trigonal ordered In0.5Al0.5Sb0.5As0.5 (11-20) surface (P3m1), 10.9 Å slab | PET-MAD-S 1.6 (machine-learned potential) | surface energy 0.54 J/m2
cristobalite-type AlPO4 (100) surface (I-4), 5.1 Å slab | DFT (PBE) | mean distance to the nearest neighbour 1.586 Å | distance between the film's outermost nuclei 2.366 Å | shortest distance between two atoms 1.542 Å
monoclinic yttrium aluminum nitride YAl3N4 (C2/m) | DFT (PBE) | lattice constant a 9.968 Å | lattice constant b 3.005 Å | lattice constant c 5.627 Å
TaNbO5 (Pmc21) | DFT (PBE) | energy of mixing from Ta2O5 and Nb2O5 in the Pbam structure 1.612 meV/atom
tetragonal RuCoNiCu intermetallic (I-4m2), (100) surface plane, 3.6 Å slab | DFT (PBEsol) | mean distance to the nearest neighbour 2.332 Å | distance between the film's outermost nuclei 3.062 Å | shortest distance between two atoms 2.264 Å
rhombohedral PbSiGe2 (R3m), v_Ge^{0} defect (next to 3 Pb and 1 Si), supercell of 28 atoms | DFT (PBEsol) | density of states within about 0.4 eV of the Fermi level 0.253 states/eV per atom
cubic nickel copper silicide NiCuSi (F-43m), v_Si^{0} defect, 24-atom supercell, referenced to the pure elements | DFT (PBEsol) | formation energy 3.21 eV
hexagonal indium carbide InC (0001) surface (P63/mmc), 10.0 Å slab | WC | density of states within about 0.2 eV of the Fermi level 0.478 states/eV per atom
2H-Si0.5Ge0.5 (10-10) surface, H-terminated 6.8 Å slab | PBE0@PBE | electron affinity 2.95 eV
tetragonal vanadium antimonide VSb2 (101) surface (I4/mcm), 10.5 Å slab | r2SCAN meta-GGA (remark: doubtful: it includes the strain energy of another functional's geometry) | surface energy 0.69 J/m2
cubic Ta4InTe4Se4 (F-43m) | r2SCAN meta-GGA | formation energy -0.65 eV/atom
wurtzite ZnTe (P63mc), (10-10) surface, 11.1 Å film | PBE+D4 | calculated smallest direct gap 1.737 eV; vs experimental value: ZnTe (P63mc): band gap = 2.3 eV (nanostructure, micro-photoluminescence of single nanowires at room temperature)
Ge8S2Se3Te3 (Pm) | HSE06@PBE | calculated widest gap near the Fermi level 0.909 eV | calculated gap between filled and empty levels 0.909 eV
orthorhombic ordered Ga0.25Al0.75As (Amm2), Al_Ga^{0} defect, 64-atom supercell, referenced to the pure elements | MACE-MPA-0 (machine-learned potential) | formation energy -0.26 eV
trigonal ordered PtS0.5SeTe0.5 (P3m1), 2D sheet, number of layers: 1 | DFT-LDA (remark: doubtful) | electron affinity 5.24 eV
orthorhombic ordered Cd0.25Zn0.75S0.5Te0.5 (Cmm2) | DFT (PBE) | bulk modulus 50 GPa